PBE predicts that InCuH2O2 (P-4m2) (at 8 GPa) has a relative volume variation of -9.911 %.
PW91 predicts that Sn2CSi2 (R3m) has a volume per atom of 22 Å³/atom.
PBEsol predicts that In4GaAlN6 (Cm) (uniaxially strained by -1% along [001]) has a total energy per atom referenced to zero strain of 0.735 meV atom⁻¹ and a uniaxial stress (+ tensile, − compressive) of -1.651 GPa.
optB88-vdW gives Pt10In2CS (Pmmm) a density of states within about 0.4 eV of the Fermi energy of 0.396 states/eV per atom.
PBEsol gives InGaSc2N4 (P3m1) (P3m1 order with 30% unlike pairs) a volume per atom of 14 Å³/atom.
Measurements on Zr3O (R-3c) find a volume of 17.83 Å³/atom (diffraction). SevenNet-0 (machine-learned potential) predicts that Zr3O (R-3c) has a volume per atom of 18 Å³/atom.
MACE-MPA-0+D3(BJ) (machine-learned potential) predicts that CSiO4 (Imm2) has a heat of formation of -1.9 eV/atom.
PBE+U predicts that LuMn3B4O12 (R32) has a net magnetic moment μ of 0.6 μB per atom.
PBE gives TaVC2 (P4/mmm) (using the TaVN2 cell parameters) a density of states within about 0.2 eV of the Fermi energy of 0.480 states/eV per atom and a ⟨vF⟩ of 5.414 10⁵ m/s.
rev-vdW-DF2 gives GeGa2Te4 (R-3m) (+1.6% equibiaxial strain in (0001)) a density of states within about 0.2 eV of the Fermi energy of 0.441 states/eV per atom and a mean in-plane stress σ∥ (positive = tensile) of 1.015 GPa.
HSE06 gives LiMnO2 (P-1) (-4.5% equibiaxial strain in (001)) a computed energy band gap of 3.6 eV.
PBEsol predicts that LuRu3B2 (P6/mmm) (+3% equibiaxial strain in (0001)) has a density of states within about 0.2 eV of the Fermi energy of 0.655 states/eV per atom, a total energy per atom referenced to zero strain of 30.25 meV atom⁻¹ and a mean in-plane stress σ∥ (positive = tensile) of 12.58 GPa.
Experimentally, unstrained CdS (P63mc) has a band gap of 2.42 eV (bulk). r2SCAN gives wurtzite CdS (P63mc) (shear strain of +2.25% between the [11-20] and [0001] directions) a computed energy band gap of 1.6 eV.
vdW-DF-C09 predicts that Sr2SnZrO6 (Amm2) (external pressure of 4 GPa) (remark: doubtful) has a hole conductivity effective mass (directional harmonic mean) of 1.311 mₑ.
GFN1-xTB (tight binding) gives Ti8C5 (R-3m) (+1.5% uniaxial strain along [0001]) a volume per atom of 12 Å³/atom.
Experiment gives unstrained AlSb (F-43m) a highest zone-centre phonon of 319 cm⁻¹ (infrared reststrahlen reflectivity). PBE gives AlSb (F-43m) (+1.6% uniaxial strain along [110]) (remark: without LO-TO splitting) a highest phonon wavenumber at q = 0 (without LO–TO splitting) of 305 1/cm.